Simulation summary

We ran r2SCAN on Pt2SiP in Pmn21 and found that its volume is 16.4 Å³/atom.
We ran r2SCAN on monoclinic LiLa$_2$O$_6$P in P2/c, No. 13 and found that its volume is 13.5 Å³/atom.
When trigonal Ge$_2$TeO$_6$ in P$\bar{3}$1m, No. 162 is calculated with HSE06, the volume is 10.9 Å³/atom.
We ran r2SCAN on tetragonal AcHO in P4/nmm, No. 129 and found that its volume is 18.2 Å³/atom.
When LaPtN in P4/mmm is calculated with r2SCAN, the volume is 18.2 Å³/atom.
We ran HSE06 on trigonal lead metatantalate in P$\bar{3}$1m, No. 162 and found that its volume is 14.6 Å³/atom.
When rhombohedral GeSb$_2$Se$_4$ in R$\bar{3}$m, No. 166 is calculated with r2SCAN+rVV10, the volume is 26.0 Å³/atom.
We ran r2SCAN on trigonal In$_4$SiP in P$\bar{3}$m1, No. 164 and found that its volume is 24.9 Å³/atom.
We ran r2SCAN+rVV10 on SiCH2Br2 in Cc, monoclinic and found that its volume is 19.2 Å³/atom.
When KGaSe2 in C2/c is calculated with r2SCAN+rVV10, the volume is 29.1 Å³/atom.
When orthorhombic CuCs$_3$TeS$_9$ in Cmce, No. 64 is calculated with r2SCAN+rVV10, the volume is 29.2 Å³/atom. Measurements on it find a volume of 29.61 Å³/atom (diffraction).
When Heusler InNi$_2$Mg is calculated with r2SCAN, the volume is 14.3 Å³/atom.
We ran r2SCAN+rVV10 on MoSi2P2Te2 in P-6m2 and found that its volume is 22.7 Å³/atom.
When TlTaSe2 in P63/mmc is calculated with PBEsol, the volume is 24.0 Å³/atom.
We ran r2SCAN+rVV10 on orthorhombic Sn$_2$LiSe$_3$ in Immm, No. 71 and found that its volume is 23.7 Å³/atom.
When trigonal Cd$_2$LiBrCl$_4$ in P$\bar{3}$m1, No. 164 is calculated with r2SCAN+D4, the volume is 24.6 Å³/atom.